We ran SevenNet-0 (machine-learned potential) on fcc iron [#225] (remark: not the ground state) and found that its polycrystalline longitudinal elastic wave velocity v_l is 3.526 km/s, its transverse acoustic velocity v_T in polycrystalline form is 2.491 km/s and its θ_D from elastic constants is 365.4 K. When Fe (Im-3m) is measured, the longitudinal speed of sound is 5900 m/s (298 K), the transverse speed of sound is 3.24 km/s (polycrystal, 295 K) and the Debye temperature is 467 K (bulk Fe, approximate value).
When Cs2NaYF6 [Fm-3m] (on the lattice of Cs2NaBiF6) is calculated with PET-OMat-S (machine-learned potential), the polycrystalline longitudinal elastic wave velocity v_l is 3.189 km/s, the transverse acoustic velocity v_T in polycrystalline form is 1.789 km/s and the θ_D from elastic constants is 217.2 K.
When FeSrO2 [#123] is calculated with GGA-PBEsol, the polycrystalline longitudinal elastic wave velocity v_l is 6.223 km/s, the transverse acoustic velocity v_T in polycrystalline form is 3.726 km/s and the θ_D from elastic constants is 523.7 K.
When barium hydride fluoride (BaHF) [#216] is calculated with SevenNet-l3i5 (machine-learned potential), the polycrystalline longitudinal elastic wave velocity v_l is 3.956 km/s, the transverse acoustic velocity v_T in polycrystalline form is 2.254 km/s and the θ_D from elastic constants is 273.8 K.
When K2SbNbO6 [#225] is calculated with GGA-PBEsol, the polycrystalline longitudinal elastic wave velocity v_l is 8.134 km/s, the transverse acoustic velocity v_T in polycrystalline form is 4.839 km/s and the θ_D from elastic constants is 685.5 K.
We ran LDA on Ni [Fm-3m] and found that its polycrystalline longitudinal elastic wave velocity v_l is 6.459 km/s, its transverse acoustic velocity v_T in polycrystalline form is 3.413 km/s and its θ_D from elastic constants is 526.6 K. In the lab, it shows a longitudinal speed of sound of 5.63 km/s (polycrystal, 293 K), a transverse speed of sound of 2990 m/s, or 2.99 km/s (polycrystal, unmagnetized) and a Debye temperature of 390 K (295 K).
When W2Ni [#225] is calculated with EAM (force field) (remark: doubtful: the cell is unstable against strain in DFT), the polycrystalline longitudinal elastic wave velocity v_l is 4.213 km/s, the transverse acoustic velocity v_T in polycrystalline form is 1.699 km/s and the θ_D from elastic constants is 223.2 K.
When Fe5MnO8 [F-43m] is calculated with SevenNet-l3i5 (machine-learned potential), the polycrystalline longitudinal elastic wave velocity v_l is 5.771 km/s, the transverse acoustic velocity v_T in polycrystalline form is 2.962 km/s and the θ_D from elastic constants is 437.3 K.
We ran PET-OMat-S (machine-learned potential) on cesium silver bismuth bromide double perovskite and found that its polycrystalline longitudinal elastic wave velocity v_l is 2.485 km/s, its transverse acoustic velocity v_T in polycrystalline form is 1.142 km/s and its θ_D from elastic constants is 114.1 K.
We ran AM05 on rocksalt niobium nitride and found that its polycrystalline longitudinal elastic wave velocity v_l is 7.815 km/s, its transverse acoustic velocity v_T in polycrystalline form is 4.007 km/s and its θ_D from elastic constants is 611.5 K. In the lab, it shows a Debye temperature of 363 K (calorimetric, heat capacity). In the lab, NbN (hexagonal epsilon-NbN, P63/mmc) shows a longitudinal speed of sound of 8.77 km/s (ceramic, 300 K, ultrasonic interferometry) and a transverse speed of sound of 4.91 km/s (ceramic, 300 K, ultrasonic interferometry).
We ran PET-OMAD-S (machine-learned potential) on rocksalt hafnium nitride [#225] and found that its polycrystalline longitudinal elastic wave velocity v_l is 5.836 km/s, its transverse acoustic velocity v_T in polycrystalline form is 3.382 km/s and its θ_D from elastic constants is 496.9 K. Experiment gives HfN (Fm-3m) a Debye temperature of 421 K (B1, calorimetric, computed per mole of metal atoms only, low-temperature specific heat).
When NbLaBa2O6 [#225] (lattice fixed to that of Ba2YNbO6) is calculated with PET-OMat-S (machine-learned potential), the polycrystalline longitudinal elastic wave velocity v_l is 6.238 km/s, the transverse acoustic velocity v_T in polycrystalline form is 3.098 km/s and the θ_D from elastic constants is 414.1 K.
We ran MACE-MPA-0 (machine-learned potential) on PbGe [F-43m] (on the lattice of SnGe) and found that its polycrystalline longitudinal elastic wave velocity v_l is 3.552 km/s, its transverse acoustic velocity v_T in polycrystalline form is 1.334 km/s and its θ_D from elastic constants is 147.6 K.
When ordered InSb0.25P0.75 [#215] (lattice fixed to that of In4SbAs3) is calculated with LDA, the polycrystalline longitudinal elastic wave velocity v_l is 4.079 km/s, the transverse acoustic velocity v_T in polycrystalline form is 2.400 km/s and the θ_D from elastic constants is 258.1 K.
We ran PET-MAD-S 1.6 (machine-learned potential) on In3Zr [#221] and found that its polycrystalline longitudinal elastic wave velocity v_l is 3.220 km/s, its transverse acoustic velocity v_T in polycrystalline form is 1.243 km/s and its θ_D from elastic constants is 148.9 K.
When cubic SrTiO3 [Pm-3m] is calculated with PET-MAD-S 1.6+D3(BJ) (machine-learned potential), the polycrystalline longitudinal elastic wave velocity v_l is 8.089 km/s, the transverse acoustic velocity v_T in polycrystalline form is 4.786 km/s and the θ_D from elastic constants is 693.3 K. Experimentally, it has a longitudinal speed of sound of 8.029 km/s (perovskite, 298 K, Hill average of single-crystal elastic constants, ultrasonic pulse), a transverse speed of sound of 4.77 km/s (perovskite, isotropic aggregate) and a Debye temperature of 689.6 K (perovskite, 298 K, from elastic constants, from room-temperature elastic constants).
When NiNbSi [#216] is calculated with PET-OMat-S (machine-learned potential), the polycrystalline longitudinal elastic wave velocity v_l is 6.282 km/s, the transverse acoustic velocity v_T in polycrystalline form is 2.971 km/s and the θ_D from elastic constants is 401.6 K.
We ran MACE-MPA-0 (machine-learned potential) on cubic lanthanum aluminate [#221] (lattice fixed to that of YAlO3) and found that its polycrystalline longitudinal elastic wave velocity v_l is 8.236 km/s, its transverse acoustic velocity v_T in polycrystalline form is 4.698 km/s and its θ_D from elastic constants is 716.2 K.
We ran SevenNet-0 (machine-learned potential) on pyrite-type palladium disulfide [#205] (remark: doubtful: the cell is unstable against strain in DFT) and found that its polycrystalline longitudinal elastic wave velocity v_l is 4.405 km/s, its transverse acoustic velocity v_T in polycrystalline form is 1.163 km/s and its θ_D from elastic constants is 152.9 K.
When PtVSi [#216] (lattice fixed to that of VNiSi) is calculated with MACE-MPA-0 (machine-learned potential), the polycrystalline longitudinal elastic wave velocity v_l is 6.138 km/s, the transverse acoustic velocity v_T in polycrystalline form is 1.610 km/s and the θ_D from elastic constants is 228.5 K.
When platinum (Pt) [#225] is calculated with MACE-MPA-0 (machine-learned potential), the polycrystalline longitudinal elastic wave velocity v_l is 3.913 km/s, the transverse acoustic velocity v_T in polycrystalline form is 1.544 km/s and the θ_D from elastic constants is 207.9 K. Experiment gives Pt (Fm-3m) a longitudinal speed of sound of 4.08 km/s (polycrystal), a transverse speed of sound of 1700 m/s (298 K, approximate typical value) and a Debye temperature of 234 K (bulk value, not surface).
We ran PET-MAD-S 1.6 (machine-learned potential) on purple plague (AuAl2) and found that its polycrystalline longitudinal elastic wave velocity v_l is 4.484 km/s, its transverse acoustic velocity v_T in polycrystalline form is 2.252 km/s and its θ_D from elastic constants is 285.6 K. In the lab, AuAl2 (Fm-3m) shows a Debye temperature of 192 K (from 197Au recoil-free fraction, Mössbauer recoil-free fraction).
When cubic perovskite barium titanate is calculated with PET-MAD-S 1.6 (machine-learned potential), the polycrystalline longitudinal elastic wave velocity v_l is 7.270 km/s, the transverse acoustic velocity v_T in polycrystalline form is 4.334 km/s and the θ_D from elastic constants is 611.5 K. In the lab, BaTiO3 (P4mm) shows a longitudinal speed of sound of 5.3 km/s (piezoelectric transducer material) and a transverse speed of sound of 3.16 km/s (ceramic, poled, 90° cut to poling axis).
We ran MACE-MPA-0 (machine-learned potential) on tetranickel nitride (Ni4N) [#215] and found that its polycrystalline longitudinal elastic wave velocity v_l is 4.869 km/s, its transverse acoustic velocity v_T in polycrystalline form is 1.357 km/s and its θ_D from elastic constants is 211.4 K.
When TlTi3N [#221] is calculated with r²SCAN, the polycrystalline longitudinal elastic wave velocity v_l is 4.760 km/s, the transverse acoustic velocity v_T in polycrystalline form is 1.337 km/s and the θ_D from elastic constants is 185.0 K.
We ran GGA-PBEsol on C15 Zn2Hf [#227] and found that its polycrystalline longitudinal elastic wave velocity v_l is 4.388 km/s, its transverse acoustic velocity v_T in polycrystalline form is 2.411 km/s and its θ_D from elastic constants is 319.1 K. Experiment gives it a Debye temperature of 289 K (calorimetric, low-temperature thermal measurement).
When rocksalt vanadium nitride [#225] is calculated with GFN1-xTB (tight binding), the polycrystalline longitudinal elastic wave velocity v_l is 5.837 km/s, the transverse acoustic velocity v_T in polycrystalline form is 2.604 km/s and the θ_D from elastic constants is 432.6 K. When it is measured, the Debye temperature is 420 K (calorimetric).
We ran SevenNet-0 (machine-learned potential) on rocksalt yttrium arsenide and found that its polycrystalline longitudinal elastic wave velocity v_l is 4.665 km/s, its transverse acoustic velocity v_T in polycrystalline form is 2.518 km/s and its θ_D from elastic constants is 286.3 K.
We ran GGA-PBEsol on antifluorite magnesium plumbide and found that its polycrystalline longitudinal elastic wave velocity v_l is 3.676 km/s, its transverse acoustic velocity v_T in polycrystalline form is 2.139 km/s and its θ_D from elastic constants is 237.3 K. Experiment gives it a Debye temperature of 244 K (300 K).
We ran GGA-PBEsol on In3As2Sb [#156] (remark: doubtful: the k-mesh, or the interpolation on it, may be too coarse) and found that its polycrystalline longitudinal elastic wave velocity v_l is 3.729 km/s, its transverse acoustic velocity v_T in polycrystalline form is 1.930 km/s and its θ_D from elastic constants is 206.3 K.
When fluorite-type Ga2Pt is calculated with MACE-MPA-0 (machine-learned potential), the polycrystalline longitudinal elastic wave velocity v_l is 3.302 km/s, the transverse acoustic velocity v_T in polycrystalline form is 1.274 km/s and the θ_D from elastic constants is 163.9 K.
We ran SevenNet-0 (machine-learned potential) on Sn3HfBa4O12 [#229] and found that its polycrystalline longitudinal elastic wave velocity v_l is 5.967 km/s, its transverse acoustic velocity v_T in polycrystalline form is 3.442 km/s and its θ_D from elastic constants is 464.3 K.